DFT results

Calculations on ordered In0.5Al0.5Te (space group Pmn2_1) with r2SCAN+rVV10 yield a computed band gap of 1.10 eV.
Calculations on Zn2In(BO3)Cl2 (space group R3) with HSE06 yield a computed band gap of 4.16 eV.
Calculations on lead bromide (space group Pnnm) with HSE06 yield a computed band gap of 3.31 eV. Measurements on PbBr2 (Pnma) find a band gap of 4.1 eV (8 K, two-photon excitation spectroscopy).
Calculations on arsenic sulfoiodide (space group P2_1/c) with HSE06 yield a computed band gap of 2.58 eV.